## BAlAsN (space group #156)
GGA-PBEsol results
theoretical E$_{g}$ (direct): 0.358 eV

## ZrSnO4 (space group C2), +0.5% biaxial strain in the (001) plane
HSE06@PBE results
theoretical E$_{g}$ (direct): 4.347 eV

## CaMg$_{2}$Sb$_{2}$ (space group #164)
DFT-LDA results
theoretical E$_{g}$ (direct): 1.301 eV

## Cd$_{2}$In$_{3}$GaO$_{8}$ (space group #166)
HSE06@PBE results
theoretical E$_{g}$ (direct): 2.369 eV

## ordered Ge$_{0.75}$Si$_{0.25}$O$_{2}$ (space group #71)
GGA-PBEsol results
theoretical E$_{g}$ (direct): 2.258 eV

## SiO$_{2}$ (space group #180), +2% [11$\bar{2}$0] uniaxial strain, lateral dimensions fixed
PBE0@PBE results
theoretical E$_{g}$ (direct): 8.257 eV
measured: unstrained SiO2 (P42/mnm): optical gap = 8.75 eV (single crystal, 290 K, optical absorption threshold)

## Sr2BiTaO6 (space group I4/m)
HSE06@PBE results
theoretical E$_{g}$ (direct): 3.900 eV

## TaN (space group I41md)
GGA-PBE results
theoretical E$_{g}$ (direct): 0.915 eV

## PbHgSe$_{2}$ (space group #187)
PBEsol0 results
theoretical E$_{g}$ (direct): 0.719 eV

## Mg3CdZn2S6 (space group Pm)
vdW-DF-cx results
theoretical E$_{g}$ (direct): 2.223 eV

## ordered InP$_{0.8}$As$_{0.2}$ (space group #160), (0001) biaxial strain, ε = +1.5%
PBE+D3 results
remark: doubtful: the gap is so narrow that the bands may be crossed or inverted
theoretical E$_{g}$ (direct): 0.098 eV

## ZrWO$_{5}$ (space group #6), (100) biaxial strain, ε = -3%
HSE06@PBE results
theoretical E$_{g}$ (direct): 4.019 eV

## TiO2-II (space group Pbcn), +1.6% uniaxial strain along [001]
HSE results
theoretical E$_{g}$ (direct): 3.975 eV
measured: unstrained TiO2 (anatase, I41/amd): smallest direct gap = 3.5 eV

## zinc-blende HfC (space group #216), ε_[001] = -1.5%, uniaxial
GGA-PBE results
theoretical E$_{g}$ (direct): 0.342 eV

## GeF2 (space group P212121), +1.5% uniaxial strain along [001]
HSE06@PBE results
theoretical E$_{g}$ (direct): 5.582 eV

## PbZrO$_{2}$Se (space group #123)
DFT-LDA results
theoretical E$_{g}$ (direct): 0.934 eV

## SnSiC2 (space group P-4m2), +3% biaxial strain in the (110) plane, other dimensions held
GW (G₀W₀@PBE) results
theoretical E$_{g}$ (direct): 2.392 eV

## RbAuSe (space group #63), (001) biaxial strain, ε = +1.5%
HSE06@PBE results
theoretical E$_{g}$ (direct): 2.878 eV

## Mo4Se3Te5 (space group Pm), -2% biaxial strain in the (001) plane
HSE06@PBE results
theoretical E$_{g}$ (direct): 1.226 eV

## Na$_{2}$PtO$_{2}$ (space group #71)
HSE results
theoretical E$_{g}$ (direct): 3.295 eV

## ordered Ge$_{2.5}$Si$_{0.5}$N$_{4}$ (space group #166)
HSE06@PBE results
theoretical E$_{g}$ (direct): 3.413 eV

## PbSnSeTe (space group #160)
GGA-PBEsol results
remark: doubtful: the gap is so narrow that the bands may be crossed or inverted
theoretical E$_{g}$ (direct): 0.116 eV

## InGaN2 (space group P3m1), -0.75% uniaxial strain along [1-100]
GGA-PBEsol results
theoretical E$_{g}$ (direct): 0.277 eV
measured: In0.5Ga0.5N (alloy, wurtzite, P63mc): band gap = 1.75 eV (film, 295 K, optical absorption)

## Cd$_{2}$Zn$_{3}$Se$_{4}$Te (space group #44), +3% biaxial strain in (001), no Poisson relaxation
HSEsol results
theoretical E$_{g}$ (direct): 1.144 eV